1. Hg2SSe (P3m1, #156): PBEsol length of lattice vector a 4.252 Å, c 6.963 Å, density ρ 7.803 g cm⁻³, mean nearest-neighbour (NN) spacing 2.579 Å, average distance d_avg from S to the 4 nearest atoms 2.568 Å
2. NiPtFe2 (P4/mmm, #123), 4 + 4 superlattice: LDA (VWN) magnetization M 1.62 μ_B/atom
3. cubic ZrN: PBEsol ΔE_f -1.97 eV/atom [lab value: formation enthalpy -365.3 kJ/mol, or -1.8928 eV/atom (298.15 K)]
4. Ta2Mo2CN (P2/m, #10): PET-MAD-S 1.6 (machine-learned potential) elastic Debye temperature θ_D 368.2 K
5. IrNiPtCu3 (P3m1, #156), 1 + 1 superlattice: PBE volume 13.2 Å^3/atom
6. VTe2, freestanding sheet, two layers, turned 180°, Te over V: LDA magnetization M 0.23 μ_B/atom
7. Ni4SiGe3 (Pm, #6): PBE length of lattice vector a 5.358 Å, lattice constant b 3.437 Å, c 5.805 Å, density ρ 7.469 g cm⁻³, mean nearest-neighbour (NN) spacing 2.339 Å, β (conventional cell) 90.02 degrees
8. NbPbS2 (P63/mmc, #194): SCAN (remark: doubtful: it includes the strain energy of another functional's geometry) ΔE_f -1.01 eV/atom
9. YTaGe2 (Pmc21, #26): PBE electronic density of states near the Fermi level (within about 0.4 eV) 0.378 states/eV per atom
10. MoGeSi (I4mm, #107): SevenNet-l3i5 (machine-learned potential) bulk modulus K 201 GPa
11. BaSrTi2O6 (P4/mmm, #123), 1 + 1 superlattice: PBE volume 12.8 Å^3/atom
12. hcp Mg (P63/mmc, #194): LAK volume 22.3 Å^3/atom [lab value: volume 23.79 Å³/atom (diffraction)]
13. GeSi2 (I41/amd): PET-OMat-S (machine-learned potential) C44 67.55 GPa, Hill-averaged Poisson ratio 0.206, H_V (empirical estimate) 8.409 GPa, longitudinal acoustic velocity (polycrystalline average) 6.714 km s⁻¹, transverse wave speed c_T in a polycrystalline solid 4.086 km s⁻¹, elastic Debye temperature θ_D 484.2 K
14. PtSSe, sheet, two layers, turned 180°, S over Pt: PBE+D3(BJ) (remark: doubtful) electron affinity (EA) 4.15 eV
15. CsInCl3 (Fm-3m, #225): PBE density ρ 3.374 g cm⁻³, mean nearest-neighbour (NN) spacing 2.890 Å, length of lattice vector a 11.17 Å, average distance d_avg from In to the 6 nearest atoms 2.793 Å
16. SnGe3S2TeSe (Pm, #6), 1 + 1 superlattice: rev-vdW-DF2 density ρ 5.120 g cm⁻³, mean nearest-neighbour (NN) spacing 2.531 Å, length of lattice vector a 4.406 Å, lattice constant b 3.962 Å, c 11.28 Å, β (conventional cell) 90.06 degrees
17. TaSe2, freestanding sheet, two layers, turned 180°, Se over Ta: LDA E_vac − E_F 5.67 eV
18. LaTeF (P63mc, #186): PET-MAD-S 1.6 (machine-learned potential) ΔE_f -2.92 eV/atom
19. MoTe2, freestanding sheet: rev-vdW-DF2 ΔE_f -0.17 eV/atom
20. BaSrTiSnO6 (P4/mmm, #123), 2 + 2 superlattice: LDA volume 12.7 Å^3/atom
21. Bi2S3, sheet, two layers, parallel, S over Bi: PBEsol+D3(BJ) calculated band-gap energy 0.72 eV
22. MgCl2, freestanding sheet, two layers, parallel, Cl over Cl: r2SCAN+D4 electron affinity (EA) 1.82 eV
23. WSSe, freestanding sheet, two layers, turned 180°, S over Se: PBE+D3(BJ) length of lattice vector a 3.219 Å, mean nearest-neighbour (NN) spacing 2.454 Å, distance between the outermost atomic planes 10.07 Å, vertical separation of the two layer centers 6.807 Å
24. MnBi2Te4, sheet: LDA maximum local spin moment 4.011 μ_B